Computed values

| Formula | Symmetry | Case | Functional | Remark | Result | experimental value |
|---|---|---|---|---|---|---|
| Mg6TiO8 | Fm-3m | -1.5% uniaxial strain along [001] | r²SCAN | - | volume 10 Å³/atom | - |
| L12 TiAl3 | Pm-3m | uniaxial strain ∥ [110]: -0.5% | DFT-LDA | without LO-TO splitting | highest phonon wavenumber at q = 0 (without LO–TO splitting) 361 cm⁻¹ | - |
| Ti2Sn | P63/mmc | under 12 GPa pressure | r²SCAN | - | relative change in volume ΔV/V_0 -7.904 % | - |
| TiW2Pt2Al3 | P4mm | - | HISS+SOC | - | electronic DOS in a window of about ±0.2 eV centered on the Fermi energy 0.279 states/eV per atom | - |
| Ca2AuCuP2 | P-6m2 | (10-10) in-plane biaxial strain of -1% | HSE | - | volume 20 Å³/atom | - |
| TaTe4 | P4/mcc | uniaxial strain ∥ [001]: +0.8% | GGA-PBEsol | - | energy relative to the unstrained structure 0.553 meV per atom; σ_uniaxial (tensile > 0) 0.774 GPa | - |
| SrMgZn2F8 | Cmmm | (001) in-plane biaxial strain of +0.8% | r²SCAN | - | maximum distance from Zn to its first-shell neighbors 2.130 Å; relative change in the (001) interplanar spacing -0.614 % | - |
| RbAu2PS4 | I222 | - | HSE | without LO-TO splitting | highest phonon wavenumber at q = 0 (without LO–TO splitting) 545 cm⁻¹ | - |
| ordered CsPbICl1.5Br0.5 | Amm2 | - | DFT-LDA | - | computed E_g 1.4 eV | - |
| LaFeC | P4/nmm | - | HSE | - | computed E_g 0.0 eV | - |
| Mg2Ge2P3Bi | C2 | - | GGA-PBEsol | - | average electron effective mass 0.15 mₑ | - |
| monoclinic Ga2Se3 | - | +4.5% biaxial (010) strain at constant perpendicular cell length | HSE | - | computed min. direct gap 1.883 eV | unstrained Ga2Se3 (Cc): band gap 2.28 eV (optical absorption edge) |
| hexagonal Be3N2 | - | (0001) in-plane biaxial strain of +1.2% | r²SCAN | - | frequency of the lowest Γ-point optical mode (negative values denote imaginary frequencies) 231.9 cm⁻¹ | - |
| Pd4Zn2AgSn | P4/mmm | lattice fixed to that of Pd4Zn2InSn | r²SCAN+SOC | - | electronic DOS in a window of about ±0.2 eV centered on the Fermi energy 0.384 states/eV per atom | - |
| SnGe3 | P-4m2 | - | PET-OMAD-S (machine-learned potential) | - | volume 26 Å³/atom | - |
| Pb5SnS5Te | P3m1 | -2% biaxial strain in the (11-20) plane | optB88-vdW | - | electronic DOS in a window of about ±0.4 eV centered on the Fermi energy 0.066 states/eV per atom | - |
| ordered In0.5Ga0.25Al0.25N | P-42m | (001) in-plane biaxial strain of -2% | MS-B86bl | - | energy relative to the unstrained structure 7.243 meV per atom; average in-plane stress (tensile positive) -4.118 GPa | - |
| ordered Mg0.2Zn0.8 | I4/m | - | BLYP | - | electronic DOS in a window of about ±0.2 eV centered on the Fermi energy 0.347 states/eV per atom | - |
| KCdP | P-6m2 | - | GGA-PBEsol | - | volume 27 Å³/atom | - |
| Na2Ge2O5 | C2/m | on the lattice of Na2Ti2O5 | r²SCAN | without LO-TO splitting | highest phonon wavenumber at q = 0 (without LO–TO splitting) 869 cm⁻¹ | - |
| MgAgAuGeS4 | I-4 | - | PBEsol+D3(BJ) | - | volume 21 Å³/atom | - |
| CrB-type NbB | Cmcm | (010) in-plane biaxial strain of +3% | GGA-PBEsol | - | electronic DOS in a window of about ±0.2 eV centered on the Fermi energy 0.232 states/eV per atom; Fermi velocity averaged over the Fermi surface 5.577 10⁵ m/s; energy relative to the unstrained structure 38.02 meV per atom; average in-plane stress (tensile positive) 17.21 GPa | - |
| Nb2PtPd | I4/mmm | lattice fixed to that of Nb2PtNi | GGA-PBEsol | - | ρ_ph(300 K) in the ab plane 8.432 μΩ cm; e-ph resistivity at room temperature (I ∥ c) 8.035 μΩ cm; electron-phonon coupling constant λ 0.328; electronic MFP λ_e (T = 300 K) 10.03 nm | - |
| NiSi2 | Fm-3m | (110) in-plane biaxial strain of -2.25% | GGA-PBEsol | - | resistivity ρ at 300 K 11 μΩ cm | unstrained NiSi2 (Fm-3m): resistivity 50 μΩ cm (approximate value, silicide formed at 750 C) |